Computed values

compound	space group	case	theory	remark	result	measured
tetragonal Ti₄VPd₃	P4/mmm, tetragonal	-	PET-MAD-S 1.6 (machine-learned potential)	without LO-TO splitting	top zone-centre optical mode 315 cm^-1	-
orthorhombic YCoSi₂	Cmcm, orthorhombic	-	GGA-PBEsol	-	density of electronic states g(E) within roughly 0.2 eV on either side of the Fermi level 0.490 states/eV per atom	-
monoclinic MgWSe₄	C2/c, monoclinic	-	rVV10	-	E_form -0.4 eV/atom	-
hexagonal rubidium chloride	P6₃/mmc, hexagonal	-	TPSS	doubtful: it includes the strain energy of another functional's geometry	total energy with respect to the NaCl-type structure 26.51 meV/atom	-
GdTaO4	P2/c	+2% biaxial strain in the (001) plane, other dimensions held	r2SCAN0	-	magnetic moment 1.2 μ_B/atom	unstrained GdTaO4 (C2/c): saturation moment per atom = 1.147 μB (powder, saturating magnetisation at 2 K and 9 T)
tetragonal Mg₂CuGaS₄	I4̄2m, tetragonal	-	GGA-PBEsol	-	V/N 20 Å^3/atom	-
K2Ag2TiS4	C222	-	vdW-DF3-opt1	-	calculated direct gap Eg,dir 1.843 eV	-
wurtzite cadmium selenide	P6₃mc, hexagonal	under 6 GPa pressure	PBEsol+D3	-	V/N 25 Å^3/atom	CdSe (P63mc) at ambient pressure: volume = 28.05 Å³/atom (diffraction)